DFT results

Ge2Pt3SiTi3 (No. 156), +0.5% equibiaxial strain in (0001) by DFT (LDA) -> calculated direct band gap 1.273 eV
tetragonal PbTiO3 (P4mm) by rev-vdW-DF2 -> calculated direct band gap 2.227 eV
ordered Ge0.5Si2.5N4 (No. 6), +1.5% equibiaxial strain in (001) by DFT-PBEsol -> calculated direct band gap 3.976 eV
HfO6SnZn2 (No. 14), -1.5% equibiaxial strain in (010) by DFT-PBE -> calculated direct band gap 2.659 eV
Ge5Si3 (P3m1), at 2 GPa by DFT-r2SCAN -> calculated direct band gap 0.602 eV
PtSiTi (No. 216) by DFT-HSE06 -> calculated direct band gap 2.727 eV
Ba6BiNa2O12Ta (No. 148) by DFT-PBE -> calculated direct band gap 2.572 eV
Al3Ga2N6Y (No. 156) by DFT-r2SCAN -> calculated direct band gap 2.652 eV
Ruddlesden–Popper Ba3O7Zr2 by DFT-PBE -> calculated direct band gap 3.298 eV
SnMgO2, sheet, +3% uniaxial strain along a shortest lattice vector, other dimensions held by HSEsol -> calculated direct band gap 3.964 eV
GeBiSb3Te7 (P3m1), +1% biaxial strain in the (0001) plane by HSE06@PBE (remark: doubtful: the step to a band edge, which was taken from another method's bands, may not hold here) -> calculated direct band gap 0.302 eV
BGa2P4Sc (No. 6) by PBE0 -> calculated direct band gap 2.384 eV
GeO6Si2 (No. 21), under 3 GPa by PW91 -> calculated direct band gap 4.855 eV
AuGaI4 (No. 12), under 3 GPa by PBE+D3 -> calculated direct band gap 0.474 eV
zircon-type BO4Ta by HSE06@PBE -> calculated direct band gap 5.671 eV
cubic Br3PbRb (No. 221) by GW (G0W0@PBE) -> calculated direct band gap 2.776 eV
defect chalcopyrite Al2CdTe4, +3% (001) biaxial strain, out-of-plane dimension fixed by DFT-HSE06 -> calculated direct band gap 2.498 eV
NbO4Sc (No. 115), lattice fixed to that of AlNbO4 by rev-vdW-DF2 -> calculated direct band gap 2.268 eV; vs lab value: NbO4Sc (P2/c): optical gap 4.8 eV (from a fit with excitons, not a Tauc plot, at room temperature, by diffuse reflectance, on a powder)
BiF4Na (No. 166) by RPBE -> calculated direct band gap 4.489 eV
CuAu-I Ga0.5Al0.5As, -1.5% (001) biaxial strain, out-of-plane dimension fixed by rSCAN -> calculated direct band gap 1.668 eV
Sb2Se3 (No. 62), +1% equibiaxial strain in (100) by DFT (LDA) -> calculated direct band gap 0.754 eV; vs lab value: unstrained Sb2Se3 (orthorhombic, Pnma): smallest direct gap 1.17 eV (298 K)
AlCu2O4Sc (No. 12), lattice fixed to that of Cu2InAlO4 by DFT-r2SCAN -> calculated direct band gap 2.287 eV
SnTe3Zn2 (No. 156), lattice fixed to that of Zn2GeTe3 by HSE06@PBE -> calculated direct band gap 1.466 eV
ordered In0.5Ga0.5Se, 2D sheet, lattice fixed to that of InGaS2 by HSE06@PBE -> calculated direct band gap 2.496 eV